LuNbO4 in P2/c, (001) surface, 7.8 Å film by DFT-PBE → calculated smallest direct gap 3.386 eV
hexagonal BN (boron nitride) in P-6m2, 2D form, thickness of 2 layers by HSE03 → calculated smallest direct gap 5.669 eV [lab value: BN (hexagonal layered, P63/mmc): smallest direct gap = 6.36 eV (film, 300 K, photocurrent excitation spectroscopy)]
tetragonal CaTa2O6 (calcium metatantalate) in P42/mnm by hybrid DFT (HSE06) → calculated smallest direct gap 3.984 eV
monoclinic Ga5AlAs6 in Cm, (010) slab, d_slab = 12.2 Å by HSE06@PBE → calculated smallest direct gap 1.627 eV